Calculated properties

ordered Sn0.5Ge0.5 [P63mc, hexagonal] by MS2 (remark: doubtful: it includes the strain energy of another functional's geometry) → structural energy difference relative to the P3m1 form -38.88 meV atom⁻¹
NbP [P-6m2], -0.75% biaxial strain in the (10-10) plane by optB88-vdW → lowest zone-centre optic mode frequency (negative when imaginary) 325.0 cm-1
CrNiAs [P-62m], +4.5% shear strain between [11-20] and [1-100] by DFT-r2SCAN → calculated E_gap 0.00 eV
Na2Nb4O11 [C2/m, monoclinic] by DFT-PBEsol → bulk modulus K 57 GPa
NbSi7C4Ge4 [P3m1, trigonal] by rev-vdW-DF2 → ρ 4.372 g cm⁻³, mean nearest-neighbour (NN) spacing 2.127 Å, lattice parameter a 3.036 Å, lattice parameter c 29.89 Å, mean Nb-site bond distance (CN = 10) 2.904 Å
cementite-type Co3C, uniaxial strain ε = -3.6% along [100] by DFT-r2SCAN → electronic density of states near the Fermi level (within about 0.4 eV) 0.826 states/eV per atom, spin polarization near EF -61.12 %, largest single-site spin moment (m_max) 1.312 Bohr magnetons
ScAlN2 [P4/mmm], +2% biaxial strain in the (001) plane, other dimensions held by WC → strain-induced change in total energy 12.32 meV atom⁻¹, ⟨σ∥⟩ (tension positive) 9.596 GPa
NbV [Pm-3m, cubic], constrained to the NbW lattice by rVV10 (remark: without LO-TO splitting) → highest optical phonon frequency at Γ 208 cm-1
GeBi2SeTe3, sheet by DFT-PBEsol → mean nearest-neighbour (NN) spacing 2.945 Å, thickness between the outermost atoms 10.86 Å, lattice parameter a 4.210 Å, mean Bi-site bond distance (CN = 6) 3.080 Å
Ge2SiN4 [Pm, monoclinic], uniaxial strain ε = +1% along [010] by DFT (LDA) → lattice parameter a 7.836 Å, unit cell dimension b 3.038 Å, lattice parameter c 7.847 Å, ρ 4.700 g cm⁻³, mean nearest-neighbour (NN) spacing 1.778 Å, minimum first-shell distance around N 1.731 Å
HfZrGe2O8 [Pmmm], +2% biaxial strain in the (001) plane by DFT-r2SCAN → orientationally averaged effective hole mass (harmonic average) 2.066 m₀
AuCu3-type YTl3 [Pm-3m] by SCAN → average volume per atom 25.8 Å3/atom [measured: volume = 25.71 Å³/atom (diffraction)]
In3GaTe2Se2 [P3m1], -2.4% biaxial strain in the (0001) plane by PBE+D3(BJ) (remark: doubtful: the gap is so narrow that the bands may be inverted) → effective mass of electrons 0.06 m₀
ordered Sn0.5Si0.5O2 [P2, monoclinic], -2% isotropic strain within the (001) plane by GLLB-SC → calculated E_gap 5.47 eV
Ca2YMn3O8 [P4/mmm, tetragonal] by DFT-r2SCAN → largest single-site spin moment (m_max) 3.900 Bohr magnetons
Ta2O5 [I4/mmm, tetragonal], external pressure of 5 GPa by HSE06@PBE → calculated min. direct gap 3.559 eV [measured: Ta2O5 (Amm2) at ambient pressure: band gap = 4.0 eV (powder, diffuse reflectance)]